DFT results

| formula | symmetry | system | observed | theory | remark | result |
|---|---|---|---|---|---|---|
| Ba3In2O6 | I4/mmm, tetragonal | - | volume = 17.29 Å³/atom (diffraction) | SCAN | - | volume 17.3 Å³/atom |
| SO2 | P4_2/mnm, tetragonal | - | - | vdW-DF3-opt2 | - | average DOS within approximately ±0.2 eV of the Fermi level 0.102 states/eV per atom; energy difference ΔE with respect to the Aea2 phase 973.8 meV atom⁻¹ |
| Lu4SeS3 | Cmmm, orthorhombic | - | - | optPBE-vdW | doubtful: it includes the strain energy of another functional's geometry | enthalpy of formation -1.86 eV/atom |
| C14H12F12I2N2 | P-1, triclinic | at 4 GPa | C14H12F12I2N2 (P-1): a = 5.241, b = 9.739, c = 10.387 Å (single crystal, 90 K, single-crystal XRD, on the paper's own axes) | r2SCAN+D3(BJ) | - | a-axis length 4.759 Å; cell parameter along the b axis 8.996 Å; unit cell dimension c 10.10 Å; density 2.816 g cm⁻³; mean nearest-neighbour (NN) spacing 1.255 Å; shortest I–X distance (X in the first shell) 2.154 Å |
| FeRhIr4 | Amm2, orthorhombic | - | - | PET-OMat-S (machine-learned potential) | - | wavenumber of the lowest-lying optical phonon at the Brillouin zone centre (negative if imaginary) 113.1 cm^-1 |
| HfTi2Si3 | C2, monoclinic | - | - | hybrid DFT (HSE06) | doubtful: it includes the strain energy of another functional's geometry | enthalpy of formation -0.81 eV/atom |
| Mo3Al2 | P4/mbm, tetragonal | at 10 GPa | - | MACE-MPA-0 (machine-learned potential) | - | volume 14.5 Å³/atom |
| TaPt6Sn | P4/mmm, tetragonal | - | - | MACE-MPA-0 (machine-learned potential) | - | single-crystal elastic constant C44 49.73 GPa; VRH Poisson's ratio 0.376; aggregate compressional wave velocity VP 3.937 km/s; polycrystalline shear wave velocity 1.757 km/s; Debye temperature from elastic wave velocities 232.5 K |
| TiVRh | P2/c | +3% biaxial strain in the (001) plane | - | DFT (r2SCAN) | - | volume 14.8 Å³/atom |
| Bi2Ge3O9 | P6_3/m, hexagonal | +1.5% (0001) biaxial strain | - | hybrid DFT (HSE06) | - | theoretical bandgap 4.54 eV |
| Cr2Ru3Al | P4/mmm, tetragonal | - | - | BEEF-vdW | - | total magnetic moment per atom 0.52 Bohr magnetons per atom |
| HfVS4 | P-3m1 | - | - | rVV10 | - | theoretical bandgap 0.00 eV |